Computed values

Task: estimate the AM05 result for BaB6 (Pm-3m) (-1.5% biaxial strain in the (111) plane) (remark: without LO-TO splitting).
Answer: top optical phonon 1175 cm-1

Q: What does PET-MAD-S 1.6 (machine-learned potential) give for Ge3C (P-3m1, No. 164)?
A: The volume is 18.7 Å³/atom.

Task: estimate the PET-OMat-S (machine-learned potential) result for RuPdGe2 (P21, No. 4).
Answer: volume 15.0 Å³/atom

Q: What does GGA-PBEsol give for ScIn2BN4 (P3m1, No. 156)?
A: The hole mass (harmonic mean over directions) is 0.417 m_e.

Task: estimate the rev-vdW-DF2 result for MoSn2Se6 (C2/m, No. 12).
Answer: calculated band gap 0.00 eV

Q: What does GGA-PBEsol give for WVCN (P2/m, No. 10)?
A: The calculated band gap is 0.00 eV.

Q: What does GGA-PBEsol give for CuAu-ordered CuInSe2 ((001) in-plane biaxial strain of -1%)?
A: The calculated band gap is 0.00 eV.
Experimentally, unstrained CuInSe2 (chalcopyrite, I-42d) has a band gap of 1.0 eV (direct).

Q: What does GGA-PBEsol give for Li4Pt2AgAl (R-3m, No. 166)?
A: The density is 8.742 g/cm³, the mean distance to the nearest neighbour is 2.526 Å, the lattice constant a is 4.194 Å, the lattice constant c is 20.68 Å and the mean distance from the Pt site to its 14 nearest neighbours is 2.750 Å.

Task: estimate the PET-OMat-S (machine-learned potential) result for HfZrCN (P3m1, No. 156).
Answer: volume 12.4 Å³/atom

Task: estimate the GGA-PBEsol result for zinc blende ZnS (F-43m, No. 216).
Answer: energy of formation -0.82 eV/atom
In experiments on ZnS (F-43m), the formation enthalpy is -206 kJ/mol (zincblende, 298.15 K).

Q: What does GGA-PBE give for HfSiO4 (Pmc21, No. 26)?
A: The energy of formation is -3.08 eV/atom.
Measurements on HfSiO4 (hafnon (zircon structure), I41/amd) find a formation enthalpy of -2050.6 kJ/mol (298 K, drop solution calorimetry).

Q: What does SevenNet-0 (machine-learned potential) give for HfGeO4 (P-4m2)?
A: The volume is 10.9 Å³/atom.
When HfGeO4 (I41/a) is measured, the volume is 10.34 Å³/atom (diffraction).

Task: estimate the PBE+D3(BJ) result for LiSe2NbO7 (Cmcm, No. 63).
Answer: calculated smallest direct gap 2.494 eV

Q: What does PET-OMat-S (machine-learned potential) give for Co9S8 (Fm-3m) (-1% uniaxial strain along [001])?
A: The volume is 13.9 Å³/atom.
As measured, unstrained Co9S8 (Fm-3m) has a volume of 14.39 Å³/atom (diffraction).

Q: What does GGA-PBE give for GaAl2AsSb2 (P3m1, No. 156)?
A: The mean electron mass is 0.07 m_e.

Task: estimate the GGA-PBE result for a nanosheet of Mo2ReS5Se (uniaxial strain εxx = +1%, x ∥ shortest lattice vector) (remark: doubtful).
Answer: work function 4.46 eV